formula  space group  system  theory  atomic volume [Å^3/atom]  measured
CoNiCu  I4mm  -2% biaxial strain in the (100) plane  PET-OMat-S (machine-learned potential)  10.9  -
alpha-tungsten monoboride  I41/amd, No. 141  -4.5% uniaxial strain along [001]  GGA-PBEsol  10.1  unstrained WB (I41/amd): volume 10.27 Å³/atom (diffraction)
hcp tantalum  -  -  GGA-PBE  18.7  Ta (P-421m): volume 18.34 Å³/atom (diffraction)
NbTiSe3Te  P3m1  -0.75% biaxial strain in the (0001) plane  rev-vdW-DF2  22.4  -